Crystal  Symmetry  System  Functional  Remark  Result  experiment
CsSbS₂  P2₁/c  -  HSE  -  E_f -0.79 eV per atom  -
EuCdGeS₄  Ama2  -  vdW-DF2  in its own antiferromagnetic order  total magnetic moment per atom 0.00 μB/atom  -
Er  P6₃/mmc  -  AM05  -  average volume per atom 29.5 Å³ per atom  volume 30.64 Å³/atom (diffraction)
rock-salt NaI  -  -  revTPSS  -  elastic modulus C33 32.4 GPa; elastic modulus C44 7.1 GPa; elastic modulus C66 7.1 GPa  C44 7.4 GPa (295 K)
Fe₂Ge₃  P4̄c2  -  rev-vdW-DF2  -  total magnetic moment per atom 0.00 μB/atom  -
half-Heusler HfNiSn  -  -  r2SCAN0  -  average volume per atom 18.4 Å³ per atom  volume 18.76 Å³/atom (diffraction)
beta-UO₃  P2₁  -  HSE  -  E_f -3.21 eV per atom  formation enthalpy -1220 kJ/mol (β)
NaCl-type SnTe  -  -  vdW-DF2  -  average volume per atom 37.1 Å³ per atom  volume 31.11 Å³/atom (diffraction)
D03 Fe₃Ga  Fm3̄m  -  BLYP  from a calculation that gave no moduli  elastic modulus C11 115 GPa; elastic modulus C12 139 GPa; elastic modulus C13 139 GPa; elastic modulus C33 115 GPa; elastic modulus C44 95.2 GPa; elastic modulus C66 95.2 GPa  -
chalcopyrite CdSnAs₂  I4̄2d  -  vdW-DF3-opt2  -  elastic modulus C33 68.6 GPa; elastic modulus C44 31.1 GPa; elastic modulus C66 30.6 GPa  -
phenacite-type Ge₃N₄  -  -  r2SCAN-L  -  E_f -0.08 eV per atom  Ge3N4 (phase not stated): formation enthalpy -15.7 kcal/mol (298 K)
pyrite-type SiP₂  Pa3̄  -  vdW-DF-cx  -  E_f -0.20 eV per atom  -
InSb₂Se₄Br  C2/m  -  RPBE  it relaxed far from the starting structure  lattice parameter a 25.998 Å; lattice parameter b 4.101 Å; lattice parameter c 17.911 Å; angle between the a and c axes 135.34 deg  a = 20.772, b = 4.002, c = 11.939 Å (293 K, X-ray diffraction, on the paper's own axes)
Fe2P-type Pd₂Ge  -  -  revTPSS  -  total magnetic moment per atom 0.00 μB/atom  -
Ba₃Dy₂P₄S₁₆  Pbcn  -  HSE06+D3  4f levels left out  computed band gap Eg 3.35 eV  -
zincochromite (ZnCr₂O₄)  -  -  PBE0  -  computed minimum vertical gap between the valence and conduction bands 5.37 eV  -
C15 YFe2  Fd-3m  -  r2SCAN+D4  -  Y spin magnetic moment ms 0.56 μ_B; Fe spin magnetic moment ms 2.57 μ_B  ordered moment 1.77 μB (MgCu2 type, for Fe)
tetradymite-type Sb2Te2Se  R-3m  -  r2SCANh  -  computed band gap Eg 0.68 eV  band gap 0.34 eV (296 K, optical transmission)
hexagonal WC  P-6m2  -  MACE-MPA-0 (a learned potential that was trained on PBE), at its own relaxed structure and not DFT's  -  average volume per atom 10.2 Å³ per atom  volume 10.38 Å³/atom (300 K, diffraction)
NbBr₅  P1̄  r2SCAN+rVV10 optimized structure  LC-ωPBE  -  computed minimum vertical gap between the valence and conduction bands 7.35 eV  -
siderite (FeCO₃)  -  -  revPBE  -  average volume per atom 10.4 Å³ per atom  volume 9.77 Å³/atom (diffraction)
alpha-As2Te3  C2/m  -  BLYP  it relaxed far from the starting structure  computed band gap Eg 0.45 eV  band gap 1.0 eV (monoclinic, 0 K)
YCo3B2  P6/mmm  -  r2SCAN+D3  -  average volume per atom 10.6 Å³ per atom  volume 11.11 Å³/atom (diffraction)
La₅Ge₃  P6₃/mcm  -  r2SCAN+D4  -  lattice parameter a 9.008 Å; lattice parameter c 6.921 Å  a = 8.941, c = 6.878 Å